Simulation summary

Within r²SCAN+rVV10, Pb2Se3 [R-3m] is found to have a volume of 27.4 Å³ per atom. palladosilicide (palladium silicide) ((10-10) biaxial strain, ε = +1%) was studied in mBEEF, where its calculated band gap equals 0.00 eV. In the lab, unstrained Pd2Si (P-62m) shows a band gap of 0 eV (a metal, no gap). Mn6Zn7 [R-3m] was studied in r2SCAN meta-GGA (remark: not the ground state), where its bulk modulus equals 92 GPa. C4H5BrN2O [P-1] ((001) biaxial strain, ε = -3%) was studied in PET-MAD-S 1.6+D3(BJ) (machine-learned potential), where its volume equals 10.6 Å³ per atom. Measurements on unstrained C4H5BrN2O (P-1) find a volume of 11.53 Å³/atom (293 K, diffraction). La2Co17 [R-3m] was studied in DFT (PBEsol), where its volume equals 12.5 Å³ per atom. TiZrSe4 [P2/m] ((001) biaxial strain, ε = -1%) was studied in HSE06+D3(BJ), where its volume equals 21.6 Å³ per atom. Experiment gives unstrained TiZrSe4 (P2/m) a volume of 23.13 Å³/atom (diffraction). Within HSE06 hybrid DFT, Ba3SiS4O [R3m] (external pressure of 1 GPa) is found to have a lattice constant a of 9.196 Å, a lattice constant c of 10.10 Å, a density of 3.936 g/cm³, a mean distance to the nearest neighbour of 2.332 Å, a shortest distance from S to its first shell of neighbours of 2.122 Å and a longest distance from S to its first shell of neighbours of 3.526 Å. Within r2SCAN meta-GGA, hafnium nitride (HfN) [P-62m] ((0001) biaxial strain, ε = -1.5%) is found to have an energy relative to the unstrained cell of 9.569 meV/atom and a mean in-plane stress, positive in tension of -8.054 GPa. Within r2SCAN meta-GGA, Pt2Nb3 [P63/mmc] is found to have a lattice constant a of 3.988 Å, a lattice constant c of 14.04 Å, a density of 11.49 g/cm³ and a mean distance to the nearest neighbour of 2.659 Å. C8H7BrO2 [P-1] ((001) biaxial strain, ε = +2%) was studied in r²SCAN+D3(BJ), where its mean electron mass equals 6.39 electron masses. Ga2AgMnTe4 [I-42m] was studied in DFT (PBEsol), where its lowest optical phonon at the zone centre (negative if imaginary) equals 39.58 cm⁻¹. Pt8Co3 [C2/m] (at the lattice parameters of Co3Ni8) was studied in DFT (PBEsol) (remark: doubtful), where its net moment equals 0.47 μB per atom. Within G0W0+BSE, zinc aluminate spinel ((111) biaxial strain, ε = +3.6%) is found to have a refractive index at 589 nm with excitons of 1.811. As measured, unstrained ZnAl2O4 (gahnite, Fd-3m) has a refractive index of 1.798 (single crystal, at 589 nm, nearly pure natural gemstone). Within PET-OMat-S (machine-learned potential), PtCu6Al [P-6m2] is found to have a volume of 12.7 Å³ per atom. Within DFT (PBEsol), Ni3Pd [Imm2] (ferromagnetic) is found to have a net moment of 0.56 μB per atom. As measured, Ni0.75Pd0.25 (alloy, Fm-3m) has a saturation moment per atom of 0.59 μB. InGa7Se7S [P3m1] was studied in r²SCAN+D3(BJ), where its lattice constant a equals 3.762 Å, its lattice constant c equals 32.23 Å, its density equals 4.993 g/cm³, its mean distance to the nearest neighbour equals 2.457 Å, its shortest distance from In to its first shell of neighbours equals 2.587 Å and its longest distance from In to its first shell of neighbours equals 2.605 Å.